Computed values

Calculations on ScMn₂KS₄ (#164) with r²SCAN yield a mass density of 3.00 g/cm³, a decomposition energy (negative if stable) of 24 meV atom⁻¹ and a cohesive energy (E_coh) of 4.45 eV atom⁻¹. With r²SCAN, we obtain for Fe₄CaSrAs₄ (#65) a mass density of 5.60 g/cm³, a decomposition energy (negative if stable) of 4 meV atom⁻¹, a cohesive energy (E_coh) of 4.01 eV atom⁻¹ and a D(EF) of 0.10 per eV per atom. Calculations on WTiC₂ (#160) with r²SCAN yield an average volume per atom of 10 Å3/atom. Calculations on cubic V₂AlO₄ with PBE yield a maximum local magnetic moment of 1.63 Bohr magnetons, a magnetisation μ0M of 0.00 T, an absolute spin polarisation at the Fermi level of 0.0 % and an E(lowest non-FM order) − E(FM) of -254 meV per magnetic atom. With r2SCAN+U, we obtain for Mn₇Lu₂O₁₀ (#36) a mass density of 6.81 g/cm³ and a decomposition energy (negative if stable) of 42 meV atom⁻¹. Calculations on RbTlSe2 (I-42d) with PBE yield an E_form of -0.6 eV atom⁻¹. Calculations on Pb₃CdSr₅ (#193) with r²SCAN yield an E_form of -0.6 eV atom⁻¹. With HSEsol, we obtain for Ba2SrAg3P3 (P-6m2) an average volume per atom of 24 Å3/atom. Calculations on FeCoCd₂O₆ (#14) with r2SCAN+U yield a mass density of 6.88 g/cm³ and a decomposition energy (negative if stable) of 127 meV atom⁻¹. Calculations on K2P4O11 (C2) (wavelength: 1064) with at 1064 nm, r2SCAN carried to HSE06's gap by Miller's rule yield a max. d_eff (phase-matched, λ = 1064 nm) of 0.38 pm/V, a phase-matched figure of merit d_eff²/n³ at 1064 nm of 0.047 pm²/V², a powder SHG coefficient at 1064 nm of 0.32 pm/V and a d_max at 1064 nm for E(2ω) ∥ E(ω) of 0.47 pm/V. With PBE, we obtain for ZrGeTe (#129) an average volume per atom of 23 Å3/atom. In experiments on it, the volume is 21.42 Å³/atom (diffraction). With r²SCAN, we obtain for FeMnO₂ (#166) a maximum local magnetic moment of 4.14 Bohr magnetons and a magnetisation μ0M of 0.00 T. With r²SCAN, we obtain for CuFeRbAs₂ (#119) a magnetization M of 0.0 μB per atom. With r²SCAN, we obtain for Fe₂TiB₂ (#25) (remark: the magnetic order is undecided) a magnetization M of 1.0 μB per atom. Calculations on Ni₅CaSi₃ (#63) with r²SCAN yield an average volume per atom of 14 Å3/atom. Calculations on MgGeTeO₆ (#149) with r²SCAN yield a theoretical minimum direct band gap of 3.67 eV. With HSE06, we obtain for AuLiF₄ (#15) an average volume per atom of 19 Å3/atom. In experiments on AuLiF4 (P2/c), the volume is 12.87 Å³/atom (diffraction). With r²SCAN, we obtain for SnAu₂K₂ (#43) an E_form of -0.4 eV atom⁻¹. Calculations on FeCdS₂ (#115) with r²SCAN yield a mass density of 4.32 g/cm³, a decomposition energy (negative if stable) of 66 meV atom⁻¹ and a cohesive energy (E_coh) of 3.52 eV atom⁻¹. Calculations on AlAu₄ (#114) with r²SCAN yield an E_form of -0.2 eV atom⁻¹. Calculations on SnZrNa₂S₄ (#15) with r²SCAN yield a mass density of 3.62 g/cm³, a decomposition energy (negative if stable) of 27 meV atom⁻¹ and a cohesive energy (E_coh) of 4.25 eV atom⁻¹. Calculations on Cs3SbS4 (R3c) with HSE06 yield a theoretical minimum direct band gap of 3.43 eV. Calculations on NdRbO₂ (#166) with r²SCAN yield an E_form of -2.8 eV atom⁻¹. Calculations on MnNiK₂Cl₆ (#123) with r2SCAN+U fit to orders yield a spin-wave bandwidth (total-energy mapping method) of 108 meV, a θCW (fit to energies of magnetic configurations) of -266 K, a spin-wave velocity (total-energy mapping) of 13.4 km/s and a T_N^MF (total-energy mapping) of 347 K.